Simulation summary

Within DFT-PBEsol, TiPtAu (P4/nmm) is found to have a mean atomic volume of 15.8 Å³/atom.
Within DFT-PBEsol, Mg2PbSnSe4 (Pmm2) is found to have a mean atomic volume of 24.1 Å³/atom.
TaPd6In (P4/mmm) was studied in DFT-PBEsol, where its mean atomic volume equals 15.3 Å³/atom.
Within DFT-PBEsol, FeCo3B2 (Fmm2) is found to have a mean atomic volume of 8.5 Å³/atom.
MgHg3Te4 (P-43m) was studied in DFT-r2SCAN, where its mean atomic volume equals 35.1 Å³/atom.
Within DFT (LDA), CsMgBr3 (P63/mmc) is found to have a mean atomic volume of 29.0 Å³/atom.
YRh3Al2 (P6/mmm) was studied in DFT-PBEsol, where its mean atomic volume equals 16.5 Å³/atom.
Within PET-OMat-S (machine-learned potential), SrCu2GeS2Se2 (C2) is found to have a mean atomic volume of 23.0 Å³/atom.
Ta2ZnAl (I4/mmm) was studied in DFT-HSE06, where its mean atomic volume equals 16.4 Å³/atom.
1T-TaSe2 (P-3m1) (-0.8% uniaxial strain along [11-20]) was studied in HSE06+D3(BJ), where its mean atomic volume equals 20.1 Å³/atom. In the lab, unstrained TaSe2 (P63/mmc) shows a volume of 21.75 Å³/atom (diffraction).
BaO2 (Cmcm) (-3.6% uniaxial strain along [010]) was studied in DFT-PBEsol, where its mean atomic volume equals 19.6 Å³/atom. Experiment gives unstrained BaO2 (I4/mmm) a volume of 16.52 Å³/atom (diffraction).
TaRu3Al2 (P4/mmm) was studied in r²SCAN+SOC, where its mean atomic volume equals 14.2 Å³/atom.
ZrSi2 (P6422) was studied in WC, where its mean atomic volume equals 16.4 Å³/atom. Experiment gives ZrSi2 (Cmcm) a volume of 16.79 Å³/atom (diffraction).
Within DFT-HSE06, PdSnSb2 (Cmmm) is found to have a mean atomic volume of 24.4 Å³/atom.
ordered Ga0.8Al0.2N (I-4m2) (at 8 gigapascals) was studied in PET-OMat-S+D3(BJ) (machine-learned potential), where its mean atomic volume equals 10.8 Å³/atom.
NaCd2GaSe4 (Pmn21) was studied in MACE-MPA-0+D3(BJ) (machine-learned potential), where its mean atomic volume equals 27.8 Å³/atom.
Within DFT-PBEsol, MgP2 (Pna2_1) is found to have a mean atomic volume of 22.9 Å³/atom.
iron monoboride (FeB) (P-6m2) ((11-20) plane strained biaxially by +2.25%) was studied in DFT-HSE06, where its mean atomic volume equals 8.1 Å³/atom. As measured, unstrained FeB (Pnma) has a volume of 8.23 Å³/atom (300 K, diffraction).
Na3Ca3P2Sb (P-62m) was studied in AM05, where its mean atomic volume equals 24.3 Å³/atom.
Within MACE-MPA-0 (machine-learned potential), FeCo3Ga4 (P4/mmm) is found to have a mean atomic volume of 12.0 Å³/atom.
Within SCAN+rVV10, SrHN (Pnma) is found to have a mean atomic volume of 13.7 Å³/atom.
Within MS0, Hf5Ta3V4 (I4mm) is found to have a mean atomic volume of 17.7 Å³/atom.
Within PET-OMat-S (machine-learned potential), InGaAl2N4 (Pmm2) is found to have a mean atomic volume of 12.1 Å³/atom.
Within DFT-r2SCAN, ordered Ga0.2Al0.8N (I4/m) (at 16 gigapascals) is found to have a mean atomic volume of 8.0 Å³/atom.